1. InGa5Se4S2 (Cm, No. 8), (100)-plane biaxial strain: +3.6%: PBE+D3(BJ) average volume per atom 25.0 Å³/atom
2. Nb3Mo3PtAl (Pmm2, No. 25): vdW-DF-C09 average volume per atom 16.1 Å³/atom
3. ScMnNi4In2 (R-3m, No. 166), (0001)-plane biaxial strain: +1.5%: MACE-MPA-0 (machine-learned potential) average volume per atom 15.1 Å³/atom
4. ThCr2Si2-type BaNi2As2, P = 3 GPa: DFT (PBE) average volume per atom 19.6 Å³/atom
5. Ta3WO8 (P2/m, No. 10): PET-OMat-S (machine-learned potential) (remark: doubtful: it relaxed to a cell whose proportions differ from the given one's by over 8%) average volume per atom 12.3 Å³/atom
6. LuAlHfO5 (Amm2, No. 38), P = 6 GPa: AM05 average volume per atom 12.6 Å³/atom
7. cadmium germanium phosphide (R3m, No. 160), P = 12 GPa: DFT (LDA) average volume per atom 19.7 Å³/atom; vs observed: CdGeP2 (I-42d) at ambient pressure: volume 22.15 Å³/atom (diffraction)
8. simple cubic antimony, starting from the Pm-3m structure: PBE+D3(BJ) average volume per atom 28.5 Å³/atom; vs observed: volume 31.55 Å³/atom (diffraction)